DFT results

PtIrGe2 [Pmc21], (001) plane strained biaxially by +1.6% / PET-OMat-S (machine-learned potential) / strain energy: 5.204 meV per atom / mean in-plane normal stress in the tension-positive convention: 3.068 GPa
RuCoZnSi [F-43m], at 6 GPa / DFT-PBE / cell volume per atom: 12 A^3/atom
In2AlN3 [P-3m1], -2.4% uniaxial strain along [11-20] / DFT-PBE / effective mass of electrons: 0.14 m_0
SnPt2S2Te3Se, sheet, +2.4% uniaxial strain along a shortest lattice vector / DFT-r2SCAN / in-plane strain perpendicular to the loading direction: -0.536 %
Ba2HfMnO6 [P4/mmm] / HSEsol (remark: not the ground state) / theoretical electronic band gap: 0.0 eV
Fe2Co3Cu3 [P4mm], (001) in-plane biaxial strain of +3.6%, no out-of-plane cell relaxation / DFT-PBE (remark: doubtful) / strain energy: 28.19 meV per atom
Ti3V3C2N4 [C2/m], (001) plane strained biaxially by -2.4% / DFT-PBE / longest Ti–X distance (X = first-shell neighbor): 2.193 angstrom / relative change in the (001) interplanar spacing: 1.393 %
Cr2Tl [I4/mmm], +0.5% strain applied along the [001] axis / DFT (LDA) (remark: without LO-TO splitting) / maximum zone-center phonon frequency (no LO-TO splitting): 340 cm⁻¹
Y2InGaO6 [P-3m1] / DFT-PBEsol / heat of formation: -2.4 eV per atom
ZrSe2 (zirconium diselenide), freestanding sheet / DFT-PBE / theoretical electronic band gap: 0.5 eV
SbAsN2, freestanding sheet, biaxially strained in plane by +2.25% / HSE06@PBE / theoretical electronic band gap: 2.6 eV
ZnS (zinc sulphide) [P3m1], (0001) plane strained biaxially by -1% / Stillinger-Weber (force field) / strain energy: 1.447 meV per atom / mean in-plane normal stress in the tension-positive convention: -1.240 GPa
BaMgC2O6 [R-3m], +1.5% biaxial strain in the (10-10) plane / PBE+D3 / effective mass of electrons: 0.98 m_0
BeSO4 (beryllium sulfate) [F-43m] / DFT (LDA) / effective mass of electrons: 0.71 m_0
MgY2Se4 [Fd-3m] / PET-OMat-S (machine-learned potential) / cell volume per atom: 28 A^3/atom
LaIr2 [Fd-3m] / DFT-PBEsol / lowest optical-branch frequency at the BZ center (negative for an imaginary mode): 57.28 cm⁻¹
ordered Sc0.5Al0.5N [R-3m] / DFT-HSE06 / theoretical electronic band gap: 1.9 eV
ordered In0.5Ga0.5Te [P4/ncc] / PET-MAD-S 1.6 (machine-learned potential) (remark: doubtful: it includes the strain energy of another functional's geometry) / heat of formation: -0.4 eV per atom
cubic rhenium trioxide, at 15 gigapascals / PET-OMat-S (machine-learned potential) / cell volume per atom: 13 A^3/atom [observed: ReO3 (Pm-3m) at ambient pressure: volume 13.02 Å³/atom (diffraction)]
Zn3SiSe [P3m1] / DFT-PBEsol / cell volume per atom: 19 A^3/atom
YHfFe4 [F-43m] / DFT (LDA) / mean density of states in a window of roughly ±0.2 eV centred on E_F: 0.935 states/eV per atom / spin polarisation near the Fermi level: 11.48 % / maximum atom-resolved spin moment: 1.596 μ_B
NaSr2LaTi4O12 [P-42m], (001) plane strained biaxially by -1.6% / DFT-PBE / relative change in the (001) interplanar spacing: 1.196 %
wurtzite GaSb [P63mc] / PBE+D3(BJ) (remark: doubtful: it includes the strain energy of another functional's geometry) / relative energy E_rel (reference: R-3m structure): -245.4 meV per atom
CrTe2 (chromium ditelluride) [Pa-3], FM state / revPBE / mean density of states in a window of roughly ±0.4 eV centred on E_F: 0.531 states/eV per atom / spin polarisation near the Fermi level: -7.00 % / maximum atom-resolved spin moment: 2.449 μ_B
Hf2Ta5C7 [I4/mmm], +3% uniaxial strain along [110], other dimensions held / DFT-PBE / theoretical electronic band gap: 0.0 eV
Pb3S2Se [P-3m1], +1.5% uniaxial strain along [0001] / DFT-PBE / strain energy: 0.961 meV per atom / uniaxial tensile stress (negative in compression): 0.777 GPa
Al5GaAs6 [P31m] / DFT-r2SCAN (remark: doubtful: it includes the strain energy of another functional's geometry) / heat of formation: -0.6 eV per atom
PbGeBr4 [C2/m] / PET-OMat-S (machine-learned potential) (remark: without LO-TO splitting) / maximum zone-center phonon frequency (no LO-TO splitting): 114 cm⁻¹
MgZn2O3 [P3m1], at 4 gigapascals / DFT-PBE / length of lattice vector a: 3.239 angstrom / c: 7.889 angstrom / crystallographic density D_x: 4.706 g/cm3 / mean nearest-neighbor separation: 1.975 angstrom / shortest O–neighbor distance in the first coordination shell: 1.967 angstrom / longest O–X distance (X = first-shell neighbor): 1.988 angstrom
GeC [P3m1], -1.5% biaxial strain in the (0001) plane / MACE-MPA-0 (machine-learned potential) / lowest optical-branch frequency at the BZ center (negative for an imaginary mode): 89.44 cm⁻¹
rock salt zirconium nitride [Fm-3m] / DFT-PBEsol / cell volume per atom: 12 A^3/atom [observed: volume 11.99 Å³/atom (diffraction)]
W2MoSi6 [C222], +2.4% strain applied along the [100] axis / PET-OMAD-S (machine-learned potential) / strain energy: 7.729 meV per atom / uniaxial tensile stress (negative in compression): 7.588 GPa